Calculated properties

- Pt3S2Se4 [C2/m]: PET-MAD-S 1.6+D3(BJ) (machine-learned potential) (remark: doubtful: it relaxed to a cell whose proportions differ from the given one's by over 8%) modulus of rigidity (Hill average) 28.13 GPa, Young's modulus (Voigt–Reuss–Hill average) 70.12 GPa, Voigt-Reuss-Hill Poisson ratio ν_VRH 0.246, longitudinal sound velocity vl (polycrystalline) 3.083 km s⁻¹, transverse sound velocity vt of the polycrystalline aggregate 1.789 km s⁻¹, elastic Debye temperature θD 216.8 K
- Bi2Sb2S3Te3 [R3m]: PBE+D3(BJ) minimum optical phonon frequency ω_min at the Γ point (imaginary modes negative) 21.01 cm-1
- zinc-blende AlAs, -1.5% (001) biaxial strain: GW (G₀W₀@PBE) theoretical direct gap Eg,dir 2.547 eV; vs measured: unstrained AlAs (zincblende, F-43m): smallest direct gap 3.02 eV (300 K, earlier measurement quoted from literature)
- Ge3Si [#115], shear strain of +1.5% between the [100] and [001] directions: PBEsol E_strain 0.992 meV per atom, shear stress 0.960 GPa
- orthorhombic SiS2: LDA directionally averaged hole effective mass (harmonic mean) 1.449 m_e
- Ta2NbC3 [Immm], -2.4% uniaxial strain along [100]: PBEsol a-axis lattice constant 3.068 Å, cell length b 4.459 Å, c-axis lattice parameter 9.519 Å, density 12.52 g cm⁻³, mean nearest-neighbour (NN) spacing 2.203 Å, shortest Ta–neighbor distance in the first coordination shell 2.198 Å
- B4PN3 [#215]: PBEsol effective mass of electrons 0.35 m_e
- LaAgO2 [#187], -1.5% (0001) biaxial strain: r²SCAN (remark: doubtful: it includes the strain energy of another functional's geometry) E_strain 0.715 meV per atom
- 1T-HfS2 [P-3m1], -1% biaxial strain in the (0001) plane: PBE+D3(BJ) lattice strain perpendicular to the (0001) planes 0.360 %
- LaMnAu2 [#123]: r²SCAN (remark: doubtful: it includes the strain energy of another functional's geometry) formation enthalpy -0.55 eV per atom
- t-ZrO2, ε = +3.6% along [110], all other strain components zero: LDA effective mass of electrons 0.71 m_e
- Ni2PtCuAl2 [#115]: PBE DOS near EF (about ±0.2 eV) 0.622 states/eV per atom